[r2SCAN+U] Ho2NiMnO6 [P21/c]: modulus of rigidity = 95 GPa, Young's modulus E = 246 GPa
[r2SCAN+rVV10] orthorhombic BiMg2VO6 [Cmcm]: net spin moment = 0.00 μ_B/atom
[hybrid DFT (HSE06)] monoclinic Cu2Ga2Se3S [C2]: phonon thermal conductivity along a at 300 K from the BTE with HSE06 force constants = 6.51 W/(m·K), κph,b (300 K, HSE06 BTE) = 5.96 W/(m·K), lattice thermal conductivity along the c axis at 300 K (BTE, HSE06) = 5.80 W/(m·K), mean free path above which phonons carry half of the heat at 300 K (Boltzmann transport, HSE06) = 147.0 nm, mean lattice contribution to the thermal conductivity at 300 K with all elements monoisotopic (Boltzmann equation, HSE06) = 6.16 W/(m·K), fraction of the scattering of heat-carrying phonons arising from four-phonon (4ph) processes in an HSE06 Boltzmann transport calculation at 300 K = 11.6 %
[DFT (r2SCAN)] orthorhombic Tm3Ru [Pnma]: r2SCAN plasma frequency = 1.92 eV, electrical resistivity of a square nanowire 8 nm wide at 300 K (r2SCAN) = 121.7 μΩ cm, resistivity due to phonon scattering at 77 K, calculated with Ziman's formula = 23.66 μΩ cm, Drude mean free time of electrons at 300 K from the r2SCAN functional = 12.0 fs, phonon-limited temperature coefficient of resistivity α (r2SCAN, 300 K) = 0.343 % per K, r2SCAN electrical resistivity anisotropy ratio (max/min) = 1.53
[r2SCAN with independent particles and HSE06's gap] gahnite (zinc aluminate), gap: HSE06, wavelength: 589, thickness: 500: polarization-dependent absorption edge shift = 0.00 eV, linear absorption coefficient at a wavelength of 589 nm = 0.00 per μm, theoretical maximum solar cell efficiency for a film 500 nm thick = 0.0 %, IPA optical dielectric constant = 3.00, νd = 72.5
[r2SCAN, quasi-harmonic to first order] β-copper(II) pyrovanadate [C2/c]: mean linear thermal expansion coefficient at 300 K from r2SCAN = 2.9 10⁻⁶/K, average linear thermal expansion coefficient from 300 to 1000 K calculated with r2SCAN = 3.9 10⁻⁶/K, r2SCAN-calculated mean Grüneisen constant at 300 K = 0.25, thermal pressure coefficient αK_T at 300 K calculated with r²SCAN = 0.58 MPa/K [measured: linear thermal expansion coefficient -3.7 10⁻⁶/K (295 to 723 K, high-temperature X-ray diffraction)]
[DFT (r2SCAN)] orthorhombic KCuZrS3 [Cmcm]: density = 3.71 g cm⁻³, energy of cohesion = 4.71 eV per atom
[DFT-PBEsol] cubic TiNi2 [Fd-3m]: modulus of rigidity = 99 GPa, Young's modulus E = 255 GPa
[r2SCAN, from the Fermi surface] hexagonal CaBeGe [P-6m2]: mean free-carrier plasma frequency ωpl = 3.37 eV
[a thermal average over PBEsol's bands (fitted to HSE06's, with spin-orbit coupling)] chalcopyrite zinc tin phosphide [I-42d]: hole conductivity effective mass (HSE06 bands) = 0.506 m_0
[DFT (r2SCAN)] tetragonal zinc diselenide (ZnSe2) [P-42_1m]: density = 4.81 g cm⁻³, ΔE vs. competing phases = 97 meV atom⁻¹, energy of cohesion = 2.65 eV per atom
[DFT (r2SCAN)] grattarolaite (Fe3O3(PO4)): E_f = -1.92 eV per atom
[hybrid DFT (HSE06)] Si2BP [P-4m2]: theoretical VBM–CBM gap = 0.00 eV
[r2SCAN+rVV10] rhombohedral magnesium cyanamide (MgCN2) [R-3m] (remark: without LO-TO splitting): top zone-centre optical mode = 2148 cm-1
[HSE06+D3] B1 magnesium selenide: net spin moment = 0.00 μ_B/atom
[r2SCAN+U] trigonal BaCoO2 [P3_121] (remark: without scattering by spins): κph,a (300 K, r2SCAN+U BTE) = 2.49 W/(m·K), b-axis κL at 300 K from the phonon BTE with r2SCAN+U = 2.49 W/(m·K), phonon thermal conductivity in the c direction at 300 K from the BTE with r2SCAN+U force constants = 2.87 W/(m·K), largest eigenvalue of κ_lat (r2SCAN+U, phonon BTE, T = 300 K) = 2.87 W/(m·K), κl,avg (300 K, isotopically pure, BTE, r²SCAN+U) = 2.62 W/(m·K)
[DFT (r2SCAN)] KNd2NbO6 [C2/m]: bulk modulus = 109 GPa
[DFT-PBEsol] orthorhombic NaBa2O [Cmme], wavelength: 555, thickness: 200: smallest eigenvalue of the plasma frequency tensor = 2.02 eV, median-to-maximum ratio of the plasma frequencies along the three principal axes = 0.89, transparency bandwidth above the lowest plasmon energy = 0.72 eV, reflectance R at λ = 555 nm = 46 %, LSPR quality factor −ε′/ε″ (λ = 555 nm) = 0.91, L* value = 72.9
[HSE06+D3] orthorhombic silicon monotelluride (SiTe) [Cmc2_1]: net spin moment = 0.00 μ_B/atom
[r2SCAN+rVV10] tetragonal MnGa2 [P4/mmm]: density = 6.69 g cm⁻³, ΔE vs. competing phases = 25 meV atom⁻¹, energy of cohesion = 3.34 eV per atom, DOS at EF = 0.49 per eV per atom
[DFT (r2SCAN)] monoclinic MnIr2 [Cm]: avg. imaginary dielectric constant from band-to-band transitions (800–2500 nm) = 66.5, mean absorption cross section per unit volume of a small sphere in water at wavelengths from 700 to 1350 nm = 3.2 μm² per μm³, mean absorption cross section per unit volume of a small sphere in water at wavelengths from 400 to 700 nm = 9.2 μm² per μm³
[DFT (r2SCAN)] orthorhombic YRhGa [Pnma]: modulus of rigidity = 29 GPa, Young's modulus E = 82 GPa
[r2SCAN+U] orthorhombic lithium iron silicate (Li2FeSiO4) [Pmn2_1]: density = 3.27 g cm⁻³, ΔE vs. competing phases = -24 meV atom⁻¹
[DFT (r2SCAN)] Ni2VAl [Fm-3m], (331) surface, no spin: surface energy σ = 2.27 J m⁻²
[DFT (r2SCAN)] orthorhombic TiMo3Mn2B4 [Amm2]: modulus of rigidity = 185 GPa, Young's modulus E = 445 GPa
[DFT (r2SCAN)] orthorhombic Dy2AlGe [Amm2]: E_f = -0.80 eV per atom
[PBEsol, with independent particles] tetragonal La2ZnSnBi3 [P-4m2], gap: HSE06, wavelength: 248, period: 100, width: 30, height: 150: n_film(248 nm) = 1.29, optical constant k of the film at 248 nm = 2.67
[hybrid DFT (HSE06)] rhombohedral CaNi3(CO3)4 [R32] (remark: without scattering by spins): phonon thermal conductivity along a at 300 K from the BTE with HSE06 force constants = 3.13 W/(m·K), κph,b (300 K, HSE06 BTE) = 3.13 W/(m·K), lattice thermal conductivity along the c axis at 300 K (BTE, HSE06) = 4.07 W/(m·K), mean lattice contribution to the thermal conductivity at 300 K with all elements monoisotopic (Boltzmann equation, HSE06) = 3.47 W/(m·K), lattice contribution to the thermal conductivity at 300 K, maximum over all directions (Boltzmann transport, HSE06) = 4.07 W/(m·K)
[DFT (r2SCAN)] rhombohedral Mg3Ir2In2 [R-3m], (01-15) slab: work function Φ = 3.81 eV
[r2SCAN+D4] hexagonal LiTaO2 [P6_3/mmc]: net spin moment = 0.00 μ_B/atom
[the Boltzmann equation for a metal (on r2SCAN's electron-phonon coupling, with PBEsol's spin-orbit correction)] hexagonal InHf4N3 [P-6m2], spin-orbit: if heavy: phonon contribution to the electrical resistivity at 300 K = 40.79 μΩ cm, ρph(300 K) along the best-conducting direction (r2SCAN, SOC-corrected where applicable) = 33.65 μΩ cm, r2SCAN electrical resistivity anisotropy ratio (max/min, including any SOC correction) = 2.11, electronic mean free path ℓ at T = 300 K from r²SCAN, with any spin–orbit coupling correction included = 15.1 nm, r2SCAN Drude scattering time τ of electrons at 300 K, including any SOC correction = 29.9 fs, r2SCAN resistivity of a square wire of width 8 nm at 300 K, including any spin-orbit correction = 81.1 μΩ cm
[DFT (r2SCAN)] monoclinic Ti2V3C4 [C2/m], (201) slab: surface energy σ = 2.29 J m⁻²